Calculated properties

| formula | space group | case | lab value | theory | remark | result |
|---|---|---|---|---|---|---|
| hexagonal Pd₁₂Zr₂GeSi₃ | #174 | - | - | PET-OMAD-S (machine-learned potential) | - | volume per atom 15 A^3/atom |
| SbGaSe2Te | R3m | sheet, 2 layers | - | PBE+D4 | - | calculated energy gap 0.0 eV |
| trigonal MgCdZn₂O₄ | #156 | - | - | DFT (PBEsol) | - | volume per atom 13 A^3/atom |
| (112̄0) rhombohedral CuCrS₂ surface | #160 | film 5.2 angstroms in thickness | - | DFT (PBEsol) | - | work function 5.0 eV |
| monoclinic In₃GaN₃As | #6 | - | - | r2SCAN meta-GGA | - | density of electronic states g(E) within roughly 0.4 eV on either side of the Fermi level 0.090 states/eV per atom |
| (111) cubic CeB₆ surface | #221 | film 7.1 angstroms in thickness | - | DFT (PBEsol) | doubtful | density of electronic states g(E) within roughly 0.2 eV on either side of the Fermi level 0.681 states/eV per atom; spin polarisation of the electronic states near the Fermi level 62.66 % |
| orthorhombic Al₇GaP₄As₄ | #25 | Ge_As defect (next to 4 Al), x_Ge = 12.5% | - | DFT (PBE) | - | a-axis lattice constant 7.944 Å; unit-cell parameter b 7.944 Å; c-axis length 5.637 Å; ⟨d_NN⟩ (dopant site, 4-fold coordination) 2.456 Å; ΔV/V (per-atom volumes) 0.295 % |
| Ru2GeSi | P21 | - | - | DFT (PBEsol) | - | compression modulus 212 GPa |
| B1 PbS | - | - | volume 25.98 Å³/atom (200 K, diffraction) | DFT (PBE) | - | volume per atom 27 A^3/atom |
| PdCuSiGe3 | R3m | - | - | PET-OMat-S (machine-learned potential) | - | E_f 0.0 eV/atom |
| CaMgF4 | Cmmm | (010) surface, 3.6 Å film | - | PBE+D3 | - | IP 6.8 eV |
| rhombohedral GeBi₂Se₄ | #160 | nanosheet, 1-layer | - | PET-OMAD-S (machine-learned potential) | doubtful: it includes the strain energy of another functional's geometry | E_f -0.3 eV/atom |